Calculated properties

| Compound | Symmetry | Functional | Remark | Result | measured |
|---|---|---|---|---|---|
| stannite Cu$_{2}$ZnSnSe$_{4}$ | - | vdW-DF2 | - | formation enthalpy -0.4 eV per atom | Cu2ZnSnSe4 (I-4): formation enthalpy -392 kJ/mol (calorimetry of direct synthesis from the elements) |
| B20 CoSi | - | r²SCAN | - | cohesive energy per atom 5.16 eV per atom | - |
| orthorhombic FeSe$_{2}$ | - | MS2 | - | spin moment of iron 0.00 μ_B | - |
| α-BiB$_{3}$O$_{6}$ | C2 | r²SCAN | - | K$_{0}$ 52 GPa | bulk modulus 38 GPa (high-pressure powder XRD) |
| double perovskite Ba$_{2}$ZnWO$_{6}$ | - | revPBE+D3 | - | lattice parameter a 8.151 Å | a = 8.116 Å |
| Rb3Ta2AsS11 | Cc | HSE06, corrected for spin-orbit coupling | - | formation enthalpy -0.9 eV per atom | - |
| KY(TeO$_{3}$)$_{2}$ | Pnma | B3LYP | - | calculated direct band gap 5.00 eV | - |
| wolframite-type MnMoO$_{4}$ | P2/c | HSEsol | in its own antiferromagnetic order | magnetic moment per atom 0.0 Bohr magnetons per atom | - |